{"formula": "nickel", "sg": "Fm-3m", "xc": "r²SCAN", "bulk modulus [GPa]": 217, "measured": "bulk modulus 186 GPa"}
{"formula": "LuScFe2O6", "sg": "P1", "xc": "PBE+U", "formation energy [eV per atom]": -2.87}
{"formula": "tungsten digermanide", "sg": "P6_222", "xc": "revTPSS", "volume [Å³ per atom]": 14.9}
{"formula": "fluorite hafnia", "xc": "HSE06@PBE", "theoretical band gap [eV]": 5.56, "measured": "HfO2 (amorphous): band gap 5.7 eV (electron energy loss spectroscopy)"}
{"formula": "ordered Ge0.7Si0.3", "sg": "R3m", "xc": "GFN1-xTB (tight binding)", "shear modulus (Hill average) [GPa]": 37.22, "Young's modulus (Hill average) [GPa]": 95.51, "elastic constant C11 [GPa]": 128.4, "elastic constant C12 [GPa]": 49.17, "elastic constant C13 [GPa]": 43.15}
{"formula": "K2BiSbTe4", "sg": "C2/m", "case": "using the Tl2BiSbTe4 cell parameters", "xc": "PBE0", "theoretical smallest direct gap [eV]": 2.339}
{"formula": "ScInY2O6", "sg": "R3", "xc": "WC", "theoretical band gap [eV]": 3.80}
{"formula": "AlVC2", "sg": "R3m", "xc": "GGA-PBE", "lattice constant a [Å]": 3.274, "lattice constant c [Å]": 15.42, "density [g/cm³]": 3.548, "mean distance to the nearest neighbour [Å]": 1.905}